PBEsol predicts that InGa2AlO6 in R3 (remark: without LO-TO splitting) has a highest-frequency Γ mode without LO–TO splitting of 662 cm-1.
Measurements on BaSnGe3O9 (P-6c2) find a volume of 15.04 Å³/atom (diffraction). rigid-ion Morse (force field) gives BaSnGe$_3$O$_9$ in P$\bar{6}$c2, hexagonal an average volume per atom of 16 Å3/atom.